crystal & space group & case & observed & functional & remark & result \\
\hline
F$_4$Zr & Fdd2 & - & F4Zr (monoclinic, C2/c): refractive index = 1.59 (at 589 nm) & DFT-r2SCAN & - & lowest Γ-point phonon frequency excluding acoustic modes (imaginary reported as negative) 77.71 cm^-1; direction-averaged optical dielectric constant 2.245; n$_∞$ (orientational average) 1.498 \\
Al$_2$NiPt & Fm$\bar{3}$m & - & - & optB86b-vdW & - & formation energy -0.82 eV per atom \\
TiRhAg2 & I4/mmm & at 4.5 GPa & - & DFT-HSE06 & - & atomic volume 15.2 Å^3/atom \\
ordered CsRbAuAs$_{0.5}$P$_{0.5}$ & Pm & - & - & rSCAN & doubtful: it includes the strain energy of another functional's geometry & formation energy -0.54 eV per atom \\
anatase-type NOTa & - & - & NOTa (P21/c): volume = 10.76 Å³/atom (diffraction) & PET-OMAD-S (machine-learned potential) & - & atomic volume 13.0 Å^3/atom \\
ordered Ga$_{0.75}$Al$_{0.25}$Sb$_{0.5}$As$_{0.5}$ & Pm & - & - & TASK & - & direction-averaged hole mass m$_h$ (harmonic mean) 0.178 m_e \\
zinc-blende ZnS & F-43m & - & volume = 19.84 Å³/atom (diffraction) & PET-OMat-S (machine-learned potential) & - & atomic volume 20.2 Å^3/atom \\
Cl$_4$Pb & I$\bar{4}$2m & at a pressure of 6 GPa & - & sX-LDA & - & theoretical band gap E$_g$ 2.01 eV \\